With PW91, we obtain for CdCl2 (Pnnm) (remark: without LO-TO splitting) a highest-frequency Γ mode without LO–TO splitting of 262 cm⁻¹.

Calculations on NiAg (R-3m, #166) with MACE-MPA-0 (machine-learned potential) (remark: without LO-TO splitting) yield a highest-frequency Γ mode without LO–TO splitting of 211 cm⁻¹.

With MACE-MPA-0 (machine-learned potential), we obtain for rhodium aluminide (Pm-3m, #221) (constrained to the NiAl lattice) (remark: without LO-TO splitting) a highest-frequency Γ mode without LO–TO splitting of 360 cm⁻¹.

Calculations on Y4AlN5 (C2/m, #12) with MACE-MPA-0 (machine-learned potential) (remark: without LO-TO splitting) yield a highest-frequency Γ mode without LO–TO splitting of 576 cm⁻¹.

With PET-MAD-S 1.6 (machine-learned potential), we obtain for Ta2MoCd (Fm-3m, #225) (remark: without LO-TO splitting) a highest-frequency Γ mode without LO–TO splitting of 192 cm⁻¹.

With PET-OMat-S (machine-learned potential), we obtain for Mg4CdNiO6 (P2/m) (remark: without LO-TO splitting) a highest-frequency Γ mode without LO–TO splitting of 604 cm⁻¹.

With DFT (LDA), we obtain for SiGe7 (P-43m) (remark: without LO-TO splitting) a highest-frequency Γ mode without LO–TO splitting of 388 cm⁻¹.

Calculations on anatase titania (I41/amd, #141) with DFT (LDA) (remark: without LO-TO splitting) yield a highest-frequency Γ mode without LO–TO splitting of 643 cm⁻¹. When it is measured, the highest zone-centre phonon is 639 cm⁻¹ (anatase, powder, Raman).

Calculations on gallium sesquisulfide (Imm2, #44) (at p = 4 GPa) with DFT (LDA) (remark: without LO-TO splitting) yield a highest-frequency Γ mode without LO–TO splitting of 411 cm⁻¹. Experiment gives Ga2S3 (Cc) at ambient pressure a highest zone-centre phonon of 411 cm⁻¹ (powder, infrared spectroscopy).

Calculations on ordered MgSn0.5Si0.5O3 (R3, #146) with MACE-MPA-0 (machine-learned potential) (remark: without LO-TO splitting) yield a highest-frequency Γ mode without LO–TO splitting of 679 cm⁻¹.

With DFT-PBEsol, we obtain for Pd2ZnBi (Fm-3m) (on the lattice of Pd2AgBi) (remark: without LO-TO splitting) a highest-frequency Γ mode without LO–TO splitting of 117 cm⁻¹.

With rigid-ion Morse (force field), we obtain for FeAlO3 (R32, #155) (at p = 6 GPa) (remark: without LO-TO splitting) a highest-frequency Γ mode without LO–TO splitting of 915 cm⁻¹.

With DFT (LDA), we obtain for ordered Sn0.25Si0.75 (P3m1, #156) (remark: without LO-TO splitting) a highest-frequency Γ mode without LO–TO splitting of 464 cm⁻¹.

With DFT-PBE, we obtain for Si2CGe (P-4m2, #115) (remark: without LO-TO splitting) a highest-frequency Γ mode without LO–TO splitting of 608 cm⁻¹.

With SCAN, we obtain for potassium diiodoargentate(I) (P-3m1, #164) (remark: without LO-TO splitting) a highest-frequency Γ mode without LO–TO splitting of 134 cm⁻¹.

Calculations on La2Au2MgSn (P3m1) with PET-OMat-S (machine-learned potential) (remark: without LO-TO splitting) yield a highest-frequency Γ mode without LO–TO splitting of 236 cm⁻¹.

With PET-OMAD-S+D3(BJ) (machine-learned potential), we obtain for In2ScN3 (Cmc21, #36) (remark: without LO-TO splitting) a highest-frequency Γ mode without LO–TO splitting of 606 cm⁻¹.

With PBE+D3(BJ), we obtain for indium(II) telluride (P63/mmc, #194) (remark: without LO-TO splitting) a highest-frequency Γ mode without LO–TO splitting of 203 cm⁻¹.

Calculations on cuprite (dicopper oxide) (+3% [111] uniaxial strain, lateral dimensions fixed) with rigid-ion Morse (force field) (remark: without LO-TO splitting) yield a highest-frequency Γ mode without LO–TO splitting of 645 cm⁻¹. Measurements on unstrained Cu2O (cuprite, Pn-3m) find a highest zone-centre phonon of 605 cm⁻¹ (single crystal, infrared reflectance with Kramers-Kronig transformation).

Calculations on CuGaSi (P4/nmm) with DFT (LDA) (remark: without LO-TO splitting) yield a highest-frequency Γ mode without LO–TO splitting of 329 cm⁻¹.

Calculations on ferroelectric orthorhombic hafnium dioxide (+2% [100] uniaxial strain) with DFT-PBEsol (remark: without LO-TO splitting) yield a highest-frequency Γ mode without LO–TO splitting of 733 cm⁻¹. In the lab, unstrained HfO2 (P21/c) shows a highest zone-centre phonon of 773 cm⁻¹ (Raman scattering).

Calculations on Pd3Fe (Pmmn) with MACE-MPA-0 (machine-learned potential) (remark: without LO-TO splitting) yield a highest-frequency Γ mode without LO–TO splitting of 210 cm⁻¹.

Calculations on Ba2SiNbS6 (P-3m1, #164) with MACE-MPA-0 (machine-learned potential) (remark: without LO-TO splitting) yield a highest-frequency Γ mode without LO–TO splitting of 354 cm⁻¹.

Calculations on ordered AlP0.5As0.5 (Cm, #8) with DFT-PBEsol (remark: without LO-TO splitting) yield a highest-frequency Γ mode without LO–TO splitting of 428 cm⁻¹.

With optB88-vdW, we obtain for WSSe (P-3m1, #164) (+0.75% [11-20] uniaxial strain) (remark: without LO-TO splitting) a highest-frequency Γ mode without LO–TO splitting of 411 cm⁻¹. In the lab, WSSe (P3m1) shows a highest zone-centre phonon of 422 cm⁻¹ (film, 1 layer, 10 K, Raman).

With DFT (r2SCAN), we obtain for an atomically thin sheet of germanium(IV) selenide (remark: without LO-TO splitting) a highest-frequency Γ mode without LO–TO splitting of 312 cm⁻¹.

Calculations on germanium(IV) sulfide (I-42d, #122) with DFT-PBE (remark: without LO-TO splitting) yield a highest-frequency Γ mode without LO–TO splitting of 382 cm⁻¹.

Calculations on ordered ScGa0.5Al0.5Se3 (R3, #146) with MACE-MPA-0 (machine-learned potential) (remark: without LO-TO splitting) yield a highest-frequency Γ mode without LO–TO splitting of 280 cm⁻¹.

Calculations on ThPb3 (Pm-3m, #221) with SevenNet-0 (machine-learned potential) (remark: without LO-TO splitting) yield a highest-frequency Γ mode without LO–TO splitting of 73 cm⁻¹.

With DFT-PBE, we obtain for tantalum(V) oxide (Cmmm, #65) (-1% [010] uniaxial strain) (remark: without LO-TO splitting) a highest-frequency Γ mode without LO–TO splitting of 851 cm⁻¹.

With DFT-PBE, we obtain for NbV (Cmmm, #65) (remark: without LO-TO splitting) a highest-frequency Γ mode without LO–TO splitting of 226 cm⁻¹.

Calculations on gallium(III) arsenide (P63/mmc, #194) (constrained to the AlAs lattice) with PBE+D3(BJ) (remark: without LO-TO splitting) yield a highest-frequency Γ mode without LO–TO splitting of 218 cm⁻¹. Experimentally, unstrained GaAs (F-43m) has a highest zone-centre phonon of 269 cm⁻¹ (far-infrared ellipsometry).